At the r2SCAN+SOC level, the (100) surface of BaCa2Au2 (space group I4/mmm) (9.6 Å film) (remark: doubtful: it includes the strain energy of another functional's geometry) shows a specific surface energy of 0.53 J m⁻².
At the DFT-PBEsol level, MgBeHg4S6 (space group Cm) shows a computed energy band gap of 0.64 eV.
At the DFT (r2SCAN) level, a V2PdAgS4(11-20) slab (space group P-3m1) (7.8 Å film) (remark: doubtful) shows a WF of 4.84 eV.
According to PET-OMat-S (machine-learned potential), a Co2Pt4CuAl(010) slab (space group Cm) (6.8 Å film) has a specific surface energy of 1.79 J m⁻².
At the AM05 level, a copper substitutional on zinc in Ba2ZnNAs (space group P2_1/m) (1 in 8) (remark: doubtful: it includes the strain energy of another functional's geometry) shows a substitution energy of 0.83 eV.
At the vdW-DF2 level, a tin substitutional on germanium in Ba4Zn3Ge (space group Pmm2) (1 in 4) shows a N(E) within ~0.4 eV of EF of 0.940 states/eV per atom.
According to DFT (r2SCAN), a (0001) film of CoCu4 (about 10 Å thick ({111} on the underlying cubic axes), with Ag for the outermost Cu) has a net magnetization of 0.35 Bohr magnetons per atom.
At the DFT-PBEsol level, Ta2Nb2C5 (space group Cm) shows a heat of formation of -0.11 eV atom⁻¹.
At the HSE12s level, a cadmium substitutional on gold in Au2Pd3Sn2 (space group C2/m) (1 in 8) shows a N(E) within ~0.4 eV of EF of 0.282 states/eV per atom.
At the revTPSS level, YScVAsO8 (space group I-4m2) shows a mh* (harmonic average over directions) of 3.580 m_e and a formation energy referenced to the I-4m2 phases of Y2VAsO8 and Sc2VAsO8 of 27.71 meV atom⁻¹.
According to HSEsol, a (110) film of FrTlCl3 (about 8 Å thick, with I for the outermost Cl) has an ionization potential (IP) of 5.96 eV.
At the MEAM (force field) level, a Pd4Cu5(110) slab (space group I4/mmm) (5.7 Å film) shows a specific surface energy of 1.40 J m⁻².
According to hybrid DFT (HSE06), a NiCu3(11-20) slab (space group P-6m2) (3.7 Å film) (remark: doubtful: the cells may be in different spin or electronic states, so their differences needn't come from the stated change) has a N(E) within ~0.2 eV of EF of 0.207 states/eV per atom, a near-EF spin polarization of -4.03 % and a highest spin magnetic moment among all atomic sites of 0.945 μB.
At the HSEsol level, a monoclinic Cu2SiS3(010) slab (5.5 Å film) (remark: doubtful: it includes the strain energy of another functional's geometry) shows a specific surface energy of 0.55 J m⁻².
At the mTASK level, the (100) surface of BaSe2S (space group P-421m) (10.6 Å film) shows an EA of 3.11 eV.
At the DFT-PBEsol level, a neutral Cu interstitial in RbCu2Br3 (space group Cmcm) (24-atom cell) (remark: doubtful: the moment doesn't fit the electron count, so bands are partly filled on this k-mesh) shows a total magnetization of the cell of 0.789 μB and a highest spin magnetic moment among all atomic sites of 0.145 μB.
At the DFT-PBEsol level, a Ca4AuSnN2(010) slab (space group Amm2) (7.0 Å film) shows a WF of 2.90 eV.
According to hybrid DFT (HSE06), a neutral missing molybdenum atom (site 2 of 2) in Mo2ZnO4 (space group P-1) (42-atom cell, from the pure elements) (remark: doubtful: it includes the strain energy of another functional's geometry) has a formation enthalpy of 0.39 eV.
At the HSEsol level, a sheet of ZrTiSe4 shows an ionization potential (IP) of 5.83 eV.
According to DFT-PBEsol, a MgZnTe2(010) slab (space group Pna2_1) (8.9 Å film) has a specific surface energy of 0.29 J m⁻².
At the optB88-vdW level, Sr2Ca2SbBiO (space group I4mm) shows a computed width of the largest electronic gap close to EF of 0.845 eV and a computed HOMO-LUMO gap of 0.845 eV.
According to hybrid DFT (HSE06), a NaTmS2O8(010) slab (space group P2_1/m) (3.4 Å film) has a computed energy band gap of 3.68 eV.
According to hybrid DFT (HSE06), an Y4Zn3Sn(10-10) slab (space group R-3m) (4.4 Å film) has a computed energy band gap of 0.00 eV.
At the hybrid DFT (HSE06) level, a sheet of GeSe (space group R-3m) (1 layer) (remark: doubtful: it includes the strain energy of another functional's geometry) shows a heat of formation of -0.17 eV atom⁻¹.
At the hybrid DFT (HSE06) level, a neutral missing oxygen atom (site 9 of 9) in YZr4O9 (space group P1) (28-atom cell, from the pure elements) (remark: doubtful: it includes the strain energy of another functional's geometry) shows a formation enthalpy of 5.41 eV.
According to PET-OMAD-S (machine-learned potential), a neutral Ar interstitial in HfPt4In (space group P21/m) (24-atom cell, from the pure elements) has a formation enthalpy of 5.24 eV.
At the rev-vdW-DF2 level, ScS3 (space group P2_1/m) shows an average volume per atom of 17.4 Å^3/atom.
At the DFT (r2SCAN) level, Co substituting for Ni in NbIrNiZn (space group I-4m2) (1 in 8) shows an a-axis lattice constant of 3.903 Å, a lattice parameter c of 7.299 Å, an average distance from the dopant site to its 12 nearest neighbors of 2.694 Å and a per-atom volume change ΔV/V0 of -0.109 %.
According to DFT (r2SCAN), Y8In3GaO2 (space group Pm) has a heat of formation of -1.35 eV atom⁻¹.
According to DFT (r2SCAN), Gd3Ag3Si2Ge (space group P-62m) has an average volume per atom of 20.7 Å^3/atom.
At the DFT-PBEsol level, the (101) surface of NdCo2As2 (space group I4/mmm) (7.4 Å film) shows a specific surface energy of 1.45 J m⁻².
At the HSEsol level, copper germanium selenide (space group Cmc2_1) shows a computed energy band gap of 0.84 eV. In the lab, Cu2GeSe3 (Imm2) shows a band gap of 0.78 eV.